GGA-PBEsol gives LiSr2RuO6 [I4/m] an average DOS within approximately ±0.2 eV of the Fermi level of 0.532 states/eV per atom, a spin polarization near the Fermi level of 15.55 % and a maximum spin magnetic moment on a single atom of 0.157 μB.
HISS gives the RaMg₂S₃ (010) surface [Immm] (13.0 Å thick layer) an electron affinity of 2.22 eV.
AM05 gives the Ti₃Ru₂Sn₃ (10-10) surface [P-62m] (18.8 Å thick layer) an E_vac − E_F of 3.77 eV.
r2SCAN+rVV10 predicts that Ni₃Si₄ [C2/m] has an average DOS within approximately ±0.2 eV of the Fermi level of 0.312 states/eV per atom.
RS-DDH predicts that the O_Se defect in orthorhombic GeSe (1/16 substitution) has a calculated widest gap in the density of states around E_F of 1.416 eV and a calculated E_LUMO − E_HOMO of 1.416 eV. Experimentally, undoped GeSe (Pnma) has a band gap of 1.2 eV (optical).
HISS gives BaSr4Zn [P4/mmm] an average DOS within approximately ±0.2 eV of the Fermi level of 1.111 states/eV per atom.
r²SCAN predicts that the Re_Ge defect (site 1 of 2) in GeSe₂ [Fdd2] (1/12 substitution) has a ΔE_sub of 1.23 eV.
HISS predicts that the ordered Cd₀.₅Zn₀.₅O (100) surface [Pna2₁] (8.8 Å thick layer) has a calculated energy band gap of 2.62 eV.
HSE gives the (100) surface of MgZn2O3 [Pmn21] (9.7 Å film) an electron affinity of 3.31 eV.
HSE gives the V_Mg (q = 0) defect (next to 12 Mg) in Mg₁₄CrGa [P-6m2] (calculated in a cell of 32 atoms) an average DOS within approximately ±0.4 eV of the Fermi level of 0.325 states/eV per atom, a spin polarization near the Fermi level of -6.19 %, a total magnetic moment per cell of 8.714 μB and a maximum spin magnetic moment on a single atom of 4.343 μB.
TPSSh predicts that Zr substituting for Nb in B-Nb2O5 [C2/c] (1 in 8) has a calculated widest gap in the density of states around E_F of 2.346 eV, a calculated E_LUMO − E_HOMO of 1.475 eV, a total magnetic moment per cell of 1 μB and a maximum spin magnetic moment on a single atom of 0.614 μB. Measurements on undoped Nb2O5 (U3O8 type) find a band gap of 3.3 eV.
LDA gives Br substituting for O (site 3 of 3) in beta-Li3PO4 [Pmn21] (1 in 16) a total magnetic moment per cell of 1 μB and a maximum spin magnetic moment on a single atom of 0.246 μB.